Calculated properties

Q: What does DFT (r2SCAN) give for tetragonal Pt2CoCr (space group P4/mmm)?
A: The net magnetic moment is 0.30 μB/atom.

Q: What does hybrid DFT (HSE06) give for monoclinic CdNa2Ge2Se6 (space group Cc)?
A: The calculated least direct gap is 2.45 eV.

Task: estimate the r2SCAN+rVV10 result for the (010) surface of Zr2CoCuGe2 (space group Pmc21).
Answer: surface energy 2.42 J/m2

Q: What does r2SCAN+U give for trigonal V3Zn2O8 (space group P31c)?
A: The density is 4.98 g/cm³ and the energy above competing phases is 28 meV/atom.

Q: What does optB86b-vdW give for anti-CdCl2-type Y2C?
A: The density is 4.67 g/cm³.

Q: What does DFT (r2SCAN) give for the (010) face of monoclinic Nb2Ti3C4 (space group C2/m)?
A: The surface energy is 1.92 J/m2.

Q: What does DFT (r2SCAN) give for CrB-type GaSc?
A: The density is 4.78 g/cm³, the energy above competing phases is -35 meV/atom, the cohesive energy is 4.12 eV/atom and the states at Fermi level is 0.65 per eV per atom.

Task: estimate the r2SCAN+U result for KMo(PO4)2 (space group C2/m).
Answer: volume 14.4 Å³/atom
Experimentally, KMo(PO4)2 (P21/c) has a volume of 14.26 Å³/atom (diffraction).

Q: What does r2SCAN+U give for LaBi3Ni4O12 (space group P1)?
A: The formation energy is -1.50 eV/atom.

Task: estimate the DFT (r2SCAN) result for orthorhombic MnBaS2 (space group Pnma).
Answer: bulk modulus 48 GPa

Q: What does DFT (r2SCAN) give for triclinic K3SnO3NH2 (space group P-1)?
A: The net magnetic moment is 0.00 μB/atom.

Q: What does DFT (r2SCAN) give for the (001) face of monoclinic Pt2CaNaGe (space group C2)?
A: The work function is 3.36 eV.

Task: estimate the r2SCAN+U result for TiV2O6 (space group Cm).
Answer: formation energy -2.65 eV/atom

Q: What does hybrid DFT (HSE06) give for monoclinic MgAg2SiO4 (space group Pc)?
A: The calculated band gap is 2.42 eV.

Q: What does r2SCANh give for tetragonal IrMnO4 (space group I41md) (remark: the magnetic order is undecided)?
A: The largest atomic moment is 2.53 μB and the magnetisation is 0.00 T.

Q: What does DFT (r2SCAN) give for Fe2Mo Laves phase?
A: The shear modulus is 107 GPa and the Young's modulus is 273 GPa.